When WMoS2Se2 [P3m1] (at a pressure of 2 GPa) is calculated with GFN1-xTB (tight binding), the hole mass (harmonic mean over directions) is 0.595 m_e.
When W2S3Se [Cm] (ε_biax = +2% in the (100) plane) is calculated with r²SCAN, the calculated band gap is 0.84 eV.
We ran LDA on ThSi [P63/mmc] (+3% uniaxial strain along [0001], other dimensions held) and found that its density of states within about 0.2 eV of the Fermi level is 0.401 states/eV per atom, its mean Fermi velocity is 2.642 10⁵ m/s, its energy relative to the unstrained cell is 15.53 meV/atom and its uniaxial stress, positive in tension is 4.998 GPa.
We ran HSE on VFeP2S6 [C2] (-1% biaxial strain in the (001) plane) and found that its calculated band gap is 2.32 eV.
When Ta2O5 [Pbam] is calculated with MACE-MPA-0 (machine-learned potential), the volume is 17.4 Å³ per atom. Measurements on Ta2O5 (Pmmm) find a volume of 12.73 Å³/atom (diffraction).
We ran GGA-PBEsol on hexagonal CdTe and found that its bulk modulus is 43 GPa. Experiment gives CdTe (zincblende, F-43m) a bulk modulus of 42 GPa.
When Ba2SrTi3O9 [Cm] (-0.5% biaxial strain in the (001) plane) is calculated with r²SCAN, the longest distance from Sr to its first shell of neighbours is 2.897 Å.
When SnGe3Si [R3m] is calculated with GGA-PBE, the formation energy is 0.09 eV per atom.